Zr2Sn2PtS10 (P-3m1) / PET-OMat-S+D3(BJ) (machine-learned potential) / elastic constant C44 12.89 GPa / Poisson's ratio (Hill average) 0.234
LiNi2P2 (I4/mmm), +4.5% (001) biaxial strain / PET-OMat-S (machine-learned potential) / volume 13.8 Å³ per atom [lab value: unstrained LiNi2P2 (I4/mmm): volume = 13.04 Å³/atom (diffraction)]